DFT results

[GGA-PBE] Pt₃NiAl₂ intermetallic (space group #51): V/N = 14.2 Å3/atom
[GGA-PBEsol] Fe₂Ni₅ intermetallic (space group #166), under biaxial strain of +0.75% in the (112̄0) plane: total magnetic moment per atom = 1.14 μB per atom
[SevenNet-0 (machine-learned potential)] Sc2InBiO6 (space group Cm): E_form = -2.44 eV/atom
[PBE+D3(BJ)] magnesium zinc oxide MgZnO₂ (space group #156): calculated bandgap energy = 1.79 eV; vs observed: Mg0.5Zn0.5O (alloy): band gap 4.5 eV (film)
[GGA-PBE] In₂AsSb (space group #156), uniaxial [0001] strain of -1.5%: cell length a = 4.526 Å, c = 7.312 Å, volumetric mass density = 5.459 g cm⁻³, mean nearest-neighbour (NN) spacing = 2.715 Å, shortest As–X distance (X in the first shell) = 2.663 Å, distance from As to its farthest first-shell neighbor = 2.729 Å
[mBJ] rutile ZnF₂ (space group #136): electron band mass = 0.56 m₀
[GW (G0W0@PBE)] GeSiS₄ (space group #82): calculated bandgap energy = 3.72 eV
[GGA-PBEsol] CsCl-type CoFe, under biaxial strain of -3.6% in the (001) plane: volumetric mass density = 8.907 g cm⁻³, mean nearest-neighbour (NN) spacing = 2.408 Å, shortest Fe–X distance (X in the first shell) = 2.408 Å, distance from Fe to its farthest first-shell neighbor = 2.408 Å, ε⊥ (normal to the (001) plane) = 5.005 %; vs observed: unstrained CoFe (wairauite, Pm-3m): density 8.2 g/cm³
[optB88-vdW] B2 FeRh (space group #221): B0 = 203 GPa
[GGA-PBE] W₅GeSi₉ (space group #42), under biaxial strain of -3% in the (001) plane: cell length a = 4.449 Å, unit-cell edge length b = 22.24 Å, c = 8.008 Å, volumetric mass density = 10.43 g cm⁻³, mean nearest-neighbour (NN) spacing = 2.576 Å, shortest Si–X distance (X in the first shell) = 2.564 Å
[GGA-PBE] B2 MnRh, under biaxial strain of -1% in the (001) plane: total magnetic moment per atom = 2.02 μB per atom
[GGA-PBE] Ge₃Si₇ (space group #8), uniaxial [010] strain of -0.8%: electron band mass = 0.26 m₀
[PET-OMat-S+D3(BJ) (machine-learned potential)] indium gallium oxide InGaO₃ (space group #8), under biaxial strain of +1.2% in the (001) plane: V/N = 12.6 Å3/atom; vs observed: unstrained InGaO3 (P63/mmc): volume 11.42 Å³/atom (diffraction)
[SevenNet-l3i5 (machine-learned potential)] tantalum niobium oxide TaNbO₅ (space group #10), uniaxial [010] strain of -0.75%: E_strain = 0.337 meV atom⁻¹, σ_uniaxial (tensile > 0) = -0.746 GPa
[r²SCAN+rVV10] Si₆C₅Ge (space group #156): DOS within ~0.4 eV of EF = 0.127 states/eV per atom
[GGA-PBEsol] SnGe₅N₈ (space group #166), under biaxial strain of -1.6% in the (112̄0) plane: calculated bandgap energy = 1.49 eV